DFT results

At the r²SCAN level, Zr$_{3}$PdO (Cmcm) shows a ħω_p (intraband, unscreened) of 2.99 eV, a minimum Drude plasma frequency over polarization directions of 2.53 eV, a lowest bulk plasmon energy of 14.54 eV, a LSPR quality factor −ε′/ε″ (λ = 633 nm) of 0.02, a solar absorptance α$_{s}$ (opaque) of 43 % and a visible light transmittance of a 10 nm film of 20 %.
According to r²SCAN, Ca5YS6 (C2/m) has a ħω_p (intraband, unscreened) of 2.96 eV, a minimum Drude plasma frequency over polarization directions of 2.91 eV, a lowest bulk plasmon energy of 1.35 eV, a transparency window width above the plasmon energy of 2.60 eV, a solar absorptance α$_{s}$ (opaque) of 71 % and a visible light transmittance of a 10 nm film of 96 %.
According to r²SCAN, SrCuSn$_{6}$ (P4/mmm) has a ħω_p (intraband, unscreened) of 5.05 eV, a lowest bulk plasmon energy of 12.49 eV, a LSPR quality factor −ε′/ε″ (λ = 633 nm) of 0.61, a solar absorptance α$_{s}$ (opaque) of 28 %, a visible light transmittance of a 10 nm film of 17 % and an energy width ΔE of the hyperbolic window of 0.00 eV.
According to r²SCAN, La$_{2}$Pd$_{4}$Cu$_{3}$ (Cmce) has a ħω_p (intraband, unscreened) of 2.98 eV, a minimum Drude plasma frequency over polarization directions of 2.93 eV, a lowest bulk plasmon energy of 9.57 eV, a solar absorptance α$_{s}$ (opaque) of 45 %, a visible light transmittance of a 10 nm film of 24 % and an energy width ΔE of the hyperbolic window of 0.00 eV.
At the r²SCAN level, Pd$_{6}$Au$_{5}$Zn (Cmmm) shows a ħω_p (intraband, unscreened) of 5.56 eV, a LSPR quality factor −ε′/ε″ (λ = 633 nm) of 0.53, a solar absorptance α$_{s}$ (opaque) of 36 %, a visible light transmittance of a 10 nm film of 28 %, an energy width ΔE of the hyperbolic window of 0.00 eV and an average interband ε₂ between 800 and 2500 nm of 27.
According to r²SCAN, Ca$_{3}$Pt$_{4}$Zn$_{7}$ (C2/m) has a ħω_p (intraband, unscreened) of 4.00 eV, a minimum Drude plasma frequency over polarization directions of 3.24 eV, a lowest bulk plasmon energy of 11.91 eV, a LSPR quality factor −ε′/ε″ (λ = 633 nm) of 0.96, a solar absorptance α$_{s}$ (opaque) of 31 % and a visible light transmittance of a 10 nm film of 32 %.
According to r²SCAN, Ca$_{2}$Au$_{4}$ZnGe$_{3}$ (P$\bar{4}$m2) has a ħω_p (intraband, unscreened) of 5.23 eV, a minimum Drude plasma frequency over polarization directions of 5.03 eV, a lowest bulk plasmon energy of 12.79 eV, a LSPR quality factor −ε′/ε″ (λ = 633 nm) of 0.17, a solar absorptance α$_{s}$ (opaque) of 37 % and a visible light transmittance of a 10 nm film of 31 %.
According to r²SCAN, PdAu$_{3}$ (Pmmn) has a ħω_p (intraband, unscreened) of 6.66 eV, a minimum Drude plasma frequency over polarization directions of 6.38 eV, a lowest bulk plasmon energy of 22.62 eV, a LSPR quality factor −ε′/ε″ (λ = 633 nm) of 0.37, a solar absorptance α$_{s}$ (opaque) of 34 % and a visible light transmittance of a 10 nm film of 30 %.
At the r²SCAN level, Rh$_{3}$InGa$_{2}$ (P4/mmm) shows a ħω_p (intraband, unscreened) of 5.17 eV, a minimum Drude plasma frequency over polarization directions of 4.94 eV, a lowest bulk plasmon energy of 18.43 eV, a solar absorptance α$_{s}$ (opaque) of 46 %, a visible light transmittance of a 10 nm film of 28 % and an energy width ΔE of the hyperbolic window of 0.00 eV.
At the r²SCAN level, Ba$_{2}$Pt$_{2}$Cu (Immm) shows a ħω_p (intraband, unscreened) of 3.58 eV, a minimum Drude plasma frequency over polarization directions of 2.18 eV, a lowest bulk plasmon energy of 8.50 eV, a solar absorptance α$_{s}$ (opaque) of 53 %, a visible light transmittance of a 10 nm film of 40 % and an energy width ΔE of the hyperbolic window of 0.00 eV.
According to r²SCAN, Hf$_{2}$FeAu (P4/mmm) has a ħω_p (intraband, unscreened) of 4.48 eV, a minimum Drude plasma frequency over polarization directions of 2.68 eV, a lowest bulk plasmon energy of 14.16 eV, a solar absorptance α$_{s}$ (opaque) of 43 %, a visible light transmittance of a 10 nm film of 32 % and an energy width ΔE of the hyperbolic window of 0.00 eV.
According to r²SCAN, MgZnSi (Pnma) has a ħω_p (intraband, unscreened) of 3.28 eV, a minimum Drude plasma frequency over polarization directions of 2.94 eV, a lowest bulk plasmon energy of 14.86 eV, a solar absorptance α$_{s}$ (opaque) of 46 %, a visible light transmittance of a 10 nm film of 10 % and an energy width ΔE of the hyperbolic window of 0.00 eV.
At the r²SCAN level, ZrMnSi$_{2}$ (Immm) shows a ħω_p (intraband, unscreened) of 1.74 eV, a minimum Drude plasma frequency over polarization directions of 1.57 eV, a lowest bulk plasmon energy of 19.61 eV, a solar absorptance α$_{s}$ (opaque) of 46 %, a visible light transmittance of a 10 nm film of 24 % and an energy width ΔE of the hyperbolic window of 0.00 eV.
According to r²SCAN, Sr$_{2}$Cu$_{5}$Al$_{5}$ (Amm2) has a ħω_p (intraband, unscreened) of 3.32 eV, a minimum Drude plasma frequency over polarization directions of 3.18 eV, a lowest bulk plasmon energy of 12.73 eV, a LSPR quality factor −ε′/ε″ (λ = 633 nm) of 0.04, a solar absorptance α$_{s}$ (opaque) of 40 % and a visible light transmittance of a 10 nm film of 20 %.
According to r²SCAN, CrB-type ZrAl (Cmcm) has a ħω_p (intraband, unscreened) of 4.47 eV, a minimum Drude plasma frequency over polarization directions of 3.31 eV, a lowest bulk plasmon energy of 16.28 eV, a solar absorptance α$_{s}$ (opaque) of 48 %, a visible light transmittance of a 10 nm film of 30 % and an energy width ΔE of the hyperbolic window of 0.00 eV.
According to r²SCAN, Ta (P6$_{3}$/mmc) has a ħω_p (intraband, unscreened) of 2.76 eV, a minimum Drude plasma frequency over polarization directions of 2.42 eV, a lowest bulk plasmon energy of 21.44 eV, a solar absorptance α$_{s}$ (opaque) of 39 %, a visible light transmittance of a 10 nm film of 12 % and an energy width ΔE of the hyperbolic window of 0.00 eV. As measured, Ta (Im-3m) has a plasma energy of 7.2 eV (295 K, Drude fit).
According to r²SCAN, Ca$_{4}$Pd$_{2}$Ag$_{5}$ (P2/m) has a ħω_p (intraband, unscreened) of 4.98 eV, a minimum Drude plasma frequency over polarization directions of 4.57 eV, a lowest bulk plasmon energy of 9.39 eV, a LSPR quality factor −ε′/ε″ (λ = 633 nm) of 0.67, a solar absorptance α$_{s}$ (opaque) of 36 % and a visible light transmittance of a 10 nm film of 41 %.
According to r²SCAN, Rh$_{2}$IrAl$_{3}$ (P4/mmm) has a ħω_p (intraband, unscreened) of 4.43 eV, a minimum Drude plasma frequency over polarization directions of 4.37 eV, a lowest bulk plasmon energy of 20.14 eV, a solar absorptance α$_{s}$ (opaque) of 48 %, a visible light transmittance of a 10 nm film of 33 % and an energy width ΔE of the hyperbolic window of 0.00 eV.
According to r²SCAN, La$_{2}$RuPN (P4/nmm) has a ħω_p (intraband, unscreened) of 2.51 eV, a lowest bulk plasmon energy of 12.93 eV, a solar absorptance α$_{s}$ (opaque) of 56 %, a visible light transmittance of a 10 nm film of 35 %, an energy width ΔE of the hyperbolic window of 0.00 eV and an average interband ε₂ between 800 and 2500 nm of 22.
At the r²SCAN level, Ni$_{2}$PdZn$_{4}$ (I4/mmm) shows a ħω_p (intraband, unscreened) of 4.68 eV, a minimum Drude plasma frequency over polarization directions of 4.19 eV, a lowest bulk plasmon energy of 12.91 eV, a LSPR quality factor −ε′/ε″ (λ = 633 nm) of 0.70, a solar absorptance α$_{s}$ (opaque) of 34 % and a visible light transmittance of a 10 nm film of 34 %.
At the r²SCAN level, Ti$_{3}$Co$_{2}$In$_{3}$ (P$\bar{6}$2m) shows a ħω_p (intraband, unscreened) of 2.68 eV, a minimum Drude plasma frequency over polarization directions of 1.97 eV, a lowest bulk plasmon energy of 14.09 eV, a LSPR quality factor −ε′/ε″ (λ = 633 nm) of 0.02, a solar absorptance α$_{s}$ (opaque) of 43 % and a visible light transmittance of a 10 nm film of 20 %.
At the r²SCAN level, DyZnGa (P63/mmc) shows a ħω_p (intraband, unscreened) of 3.92 eV, a minimum Drude plasma frequency over polarization directions of 2.64 eV, a lowest bulk plasmon energy of 13.97 eV, a LSPR quality factor −ε′/ε″ (λ = 633 nm) of 0.38, a solar absorptance α$_{s}$ (opaque) of 44 % and a visible light transmittance of a 10 nm film of 39 %.
According to r²SCAN, YMg$_{2}$ Laves phase has a ħω_p (intraband, unscreened) of 3.25 eV, a minimum Drude plasma frequency over polarization directions of 3.05 eV, a lowest bulk plasmon energy of 11.32 eV, a LSPR quality factor −ε′/ε″ (λ = 633 nm) of 0.34, a solar absorptance α$_{s}$ (opaque) of 35 % and a visible light transmittance of a 10 nm film of 37 %.
According to r²SCAN, Ta$_{7}$Nb$_{5}$ (Cmmm) has a ħω_p (intraband, unscreened) of 7.57 eV, a minimum Drude plasma frequency over polarization directions of 6.74 eV, a lowest bulk plasmon energy of 13.76 eV, a LSPR quality factor −ε′/ε″ (λ = 633 nm) of 0.31, a solar absorptance α$_{s}$ (opaque) of 31 % and a visible light transmittance of a 10 nm film of 35 %.
At the r²SCAN level, CrRuRh$_{2}$ (I4/mmm) shows a ħω_p (intraband, unscreened) of 5.38 eV, a minimum Drude plasma frequency over polarization directions of 4.12 eV, a lowest bulk plasmon energy of 9.41 eV, a LSPR quality factor −ε′/ε″ (λ = 633 nm) of 0.48, a solar absorptance α$_{s}$ (opaque) of 27 % and a visible light transmittance of a 10 nm film of 9 %.
At the r²SCAN level, RhPtGa4 (I41/amd) shows a ħω_p (intraband, unscreened) of 6.96 eV, a LSPR quality factor −ε′/ε″ (λ = 633 nm) of 2.6, a solar absorptance α$_{s}$ (opaque) of 24 %, a visible light transmittance of a 10 nm film of 51 % and an average interband ε₂ between 800 and 2500 nm of 27.
At the r²SCAN level, Ag$_{5}$Al$_{2}$ (C2/c) shows a ħω_p (intraband, unscreened) of 6.86 eV, a minimum Drude plasma frequency over polarization directions of 6.53 eV, a LSPR quality factor −ε′/ε″ (λ = 633 nm) of 1.1, a solar absorptance α$_{s}$ (opaque) of 24 %, a visible light transmittance of a 10 nm film of 33 % and an energy width ΔE of the hyperbolic window of 0.00 eV.
At the r²SCAN level, Ti$_{5}$Nb$_{2}$ (C2/c) shows a ħω_p (intraband, unscreened) of 2.73 eV, a minimum Drude plasma frequency over polarization directions of 2.64 eV, a lowest bulk plasmon energy of 9.93 eV, a LSPR quality factor −ε′/ε″ (λ = 633 nm) of 0.08, a solar absorptance α$_{s}$ (opaque) of 37 % and a visible light transmittance of a 10 nm film of 17 %.
According to r²SCAN, Mg$_{2}$Ir$_{3}$Ge$_{2}$ (R$\bar{3}$m) has a ħω_p (intraband, unscreened) of 5.04 eV, a minimum Drude plasma frequency over polarization directions of 2.21 eV, a lowest bulk plasmon energy of 20.02 eV, a solar absorptance α$_{s}$ (opaque) of 44 %, a visible light transmittance of a 10 nm film of 25 % and an energy width ΔE of the hyperbolic window of 0.11 eV.
At the r²SCAN level, CaNiGa3 (I4mm) shows a ħω_p (intraband, unscreened) of 5.94 eV, a minimum Drude plasma frequency over polarization directions of 5.88 eV, a lowest bulk plasmon energy of 13.67 eV, a LSPR quality factor −ε′/ε″ (λ = 633 nm) of 0.70, a solar absorptance α$_{s}$ (opaque) of 34 % and a visible light transmittance of a 10 nm film of 34 %.
At the r²SCAN level, Zr2Pt9Ga (P4/mmm) shows a ħω_p (intraband, unscreened) of 2.75 eV, a minimum Drude plasma frequency over polarization directions of 2.51 eV, a lowest bulk plasmon energy of 13.20 eV, a solar absorptance α$_{s}$ (opaque) of 43 %, a visible light transmittance of a 10 nm film of 12 % and an energy width ΔE of the hyperbolic window of 0.00 eV.
According to r²SCAN, NbNi4Cu (F-43m) has a ħω_p (intraband, unscreened) of 2.47 eV, a lowest bulk plasmon energy of 9.60 eV, a LSPR quality factor −ε′/ε″ (λ = 633 nm) of 0.34, a solar absorptance α$_{s}$ (opaque) of 35 %, a visible light transmittance of a 10 nm film of 20 % and an average interband ε₂ between 800 and 2500 nm of 71.